{"compound": "Sr4In4AsP3", "space_group": "Pm", "method": "DFT-PBEsol", "theoretical E_gap [eV]": 0.00}
{"compound": "Y2Zn2Cd", "space_group": "P4/mbm", "system": "on the lattice of Y2Zn2In", "method": "HSEsol", "theoretical E_gap [eV]": 0.00}
{"compound": "Sn3PtS7Te", "space_group": "R3m", "method": "HLE17", "theoretical E_gap [eV]": 0.81}
{"compound": "ZnHg2S2Se", "space_group": "Cmc21", "method": "DFT-HSE06", "theoretical E_gap [eV]": 1.05}
{"compound": "WP", "space_group": "I41md", "method": "DFT-HSE06", "theoretical E_gap [eV]": 0.00, "measured": "WP (B31, Pnma): band gap 0 eV (a metal, no gap)"}
{"compound": "Ti2NbSiGe5", "space_group": "C2", "system": "pressurized to 4 GPa", "method": "HSE03", "theoretical E_gap [eV]": 0.00}
{"compound": "modified spinel Mg2SiO4", "method": "evGW0@r²SCAN", "theoretical E_gap [eV]": 8.12, "measured": "Mg2SiO4 (forsterite, Pnma): band gap 8.7 eV (300 K, normal-incidence specular reflectance)"}
{"compound": "V3Fe2Pt", "space_group": "P3m1", "method": "PBEsol+DMFT", "theoretical E_gap [eV]": 0.00}
{"compound": "UNi4In", "space_group": "F-43m", "method": "DFT-HSE06", "theoretical E_gap [eV]": 0.00}
{"compound": "Fe3Ni", "space_group": "P63/mmc", "system": "pressurized to 8 GPa", "method": "MS0", "theoretical E_gap [eV]": 0.00}
{"compound": "In5Sb3S3", "space_group": "Pmm2", "system": "on the lattice of In5As3S3", "method": "B1WC", "remark": "doubtful", "theoretical E_gap [eV]": 0.21}
{"compound": "pyrite-type GeN2", "space_group": "Pa-3", "system": "-1% biaxial strain in the (001) plane", "method": "QSGW", "theoretical E_gap [eV]": 4.84}
{"compound": "C12H14N2O2Te4", "space_group": "P21/c", "method": "HSE06+D3", "theoretical E_gap [eV]": 1.25}
{"compound": "WAlO4", "space_group": "C2/m", "system": "+1.2% biaxial strain in the (001) plane", "method": "DFT-PBEsol", "theoretical E_gap [eV]": 1.07}
{"compound": "cubic perovskite SrFeO3", "system": "biaxially strained by -1% in the (111) plane", "method": "DFT-HSE06", "theoretical E_gap [eV]": 0.00, "measured": "SrFeO3 (Pm-3m): band gap 0.0 eV (film, ellipsometry)"}
{"compound": "monoclinic Cu2SiS3", "system": "pressurized to 5 GPa", "method": "DFT-HSE06", "theoretical E_gap [eV]": 2.67, "measured": "Cu2SiS3 (Cc) at ambient pressure: band gap 2.56 eV (powder)"}